First-principles data

* LaAlGe (lanthanum aluminum germanide) (I4_1md): r2SCAN ΔEf -0.8 eV/atom
* calcium iron vanadium oxide (CaFeVO5) (C2/c): r2SCAN ΔEf -2.6 eV/atom
* intermetallic Sc3Pt5 (Cmmm): PBE ΔEf -1.1 eV/atom
* CsI (cesium iodide) (P6_3/mmc), no spin: PBE ΔEf -1.5 eV/atom; vs expt.: CsI (Pm-3m): formation enthalpy -346.6 kJ/mol, or -1.796 eV/atom (298.15 K, evaluated thermochemical data)
* barium cobalt ruthenium oxide (Ba2CoRuO6) (P6_3mc): r2SCAN ΔEf -2.1 eV/atom
* NaFe2F7 (C2/c): r²SCAN+U ΔEf -2.7 eV/atom
* Mn2Fe2GeP (P-6): r2SCAN ΔEf -0.4 eV/atom
* tungsten nickel phosphide (WNiP) (P-62m): r2SCAN ΔEf -0.4 eV/atom